formula  space group  case  method  theoretical E_gap [eV]  experimental value
chalcopyrite CdGeP2  -  structure from r2SCAN relaxation  HSE06  1.7  band gap = 1.8 eV (chalcopyrite, 298 K)
α-Na3SbS4  -  -  optB88-vdW  1.7  -
tetragonal K2Ce(PO4)2  I4_1/amd  structure from r2SCAN relaxation  CAM-B3LYP  6.3  K2Ce(PO4)2 (P21/c): band gap = 2.46 eV (optical absorption)
orthorhombic Mg2GeSe4  Pnma  structure from r2SCAN relaxation  evGW0  3.2  band gap = 2.02 eV (orthorhombic, single crystal)
RhSb3  Im-3  -  HSE06+D3  0.3  -
β-LiGaO2  -  structure from r2SCAN relaxation  G0W0@r2SCAN  6.2  band gap = 5.6 eV (powder, optical band gap)
CsBiGeS4  P21/c  -  LAK  2.6  CsBiGeS4 (monoclinic): band gap = 2.28 eV
trigonal SrBi2O6  P-31m  structure from r2SCAN relaxation  G0W0@PBE  2.9  optical gap = 2.0 eV (diffuse reflectance)
tetragonal Tl6SI4  P4/mnc  -  vdW-DF-cx  1.4  band gap = 2.04 eV
tetragonal TlSe  -  at the r2SCAN+rVV10 geometry  r2SCANh  0.6  band gap = 0.75 eV (tetragonal)
RhAs3  Im-3  -  HSE06+D3  0.0  -
monoclinic LiYbW2O8  P2/c  -  HSE06  4.5  -